Simulation summary

## InNi6Ta in P-6m2, #187
r2SCAN results
formation energy from the elements: -0.17 eV/atom

## Ni3Sn-type InTi3
PET-OMat-S (machine-learned potential) results
formation energy from the elements: -0.14 eV/atom

## AgNiTi4 in Cmmm, #65
r2SCAN results
formation energy from the elements: -0.10 eV/atom

## HfTiO4 (hafnium titanate) in P-421m, #113
r2SCAN results
formation energy from the elements: -3.52 eV/atom
experiment: HfTiO4 (orthorhombic alpha-PbO2 type, disordered, Pbcn): formation enthalpy = -2034 kJ/mol (powder, 298 K, oxide-melt solution calorimetry with tabulated oxide enthalpies)

## Cu2HgTe2 in Pmmn, #59
r2SCAN results
formation energy from the elements: 0.05 eV/atom

## CdTe3Zn2 in Cmc21, #36
HSE06 results
formation energy from the elements: -0.60 eV/atom

## Al5As4Bi2In in P3m1, #156
PBEsol results
formation energy from the elements: -0.16 eV/atom

## CaPd2PSb in I4mm
r2SCAN results
formation energy from the elements: -0.79 eV/atom

## Ag2BrCl5Na4 in Cmmm, #65
PBEsol results
formation energy from the elements: -1.36 eV/atom

## C2N2Na2OS in Pm, #6
rVV10 results
formation energy from the elements: -0.72 eV/atom

## AgCaPd2Pt2 in Imm2, #44
PBEsol results
formation energy from the elements: -0.43 eV/atom

## EuPtSiSn2 in I4mm, #107
HSE06 results
formation energy from the elements: -0.68 eV/atom

## Y3Zn2Ga in P4/mmm
r²SCAN+D3(BJ)-ATM results
formation energy from the elements: -0.51 eV/atom

## HfZrCrMo3 in R3m
PET-OMat-S (machine-learned potential) results
formation energy from the elements: -0.11 eV/atom

## C2Nb3 in P4/mbm, #127
HSE06 results
formation energy from the elements: -0.30 eV/atom

## BiLi2Te4Y in P2/m, #10
r2SCAN results
formation energy from the elements: -1.07 eV/atom

## AlGa5N6 in Cmmm, #65
r²SCAN+D3(BJ)-ATM results
formation energy from the elements: -0.43 eV/atom

## La4NiIn3 in Pmm2
PET-OMat-S (machine-learned potential) results
formation energy from the elements: -0.40 eV/atom

## Mo3S3Se2Te in P3m1, #156
r²SCAN+D3(BJ) results
formation energy from the elements: -0.79 eV/atom

## Al4Hg3Sr2Zn in Amm2, #38
PBEsol results
formation energy from the elements: -0.37 eV/atom

## Cd2Hg2SSeTe2 in Amm2, #38
HSE06 results
formation energy from the elements: -0.44 eV/atom

## AsIn2P in P21/m, #11
LDA results
formation energy from the elements: -0.10 eV/atom

## BaCaTe2 in P4/mmm, #123
vdW-DF3-opt1 results
formation energy from the elements: -1.74 eV/atom

## AuCu2Zn in I-4m2
r²SCAN+rVV10 results
formation energy from the elements: -0.13 eV/atom

## CuMoPt in I4mm, #107
r2SCAN results
formation energy from the elements: -0.10 eV/atom

## Cd2Mg2NaP3 in R-3m, #166
MACE-MPA-0 (machine-learned potential) results
formation energy from the elements: -0.42 eV/atom

## InAlGa2S6 in Cm
rMS-RPBEl results
formation energy from the elements: -0.62 eV/atom

## SrZnCdF6 in P312
optB88-vdW results
formation energy from the elements: -2.96 eV/atom

## LiNa2Sb in F-43m, #216
PBEsol results
formation energy from the elements: -0.47 eV/atom

## Ba2TiFeO6 in Fm-3m
LDA results
remark: doubtful: it includes the strain energy of another functional's geometry
formation energy from the elements: -2.84 eV/atom

## IrPtTaZn in I-4m2, #119
HSE06 results
formation energy from the elements: -0.75 eV/atom

## K4SiCN4 in C2/m
PBEsol+D3(BJ) results
formation energy from the elements: -0.54 eV/atom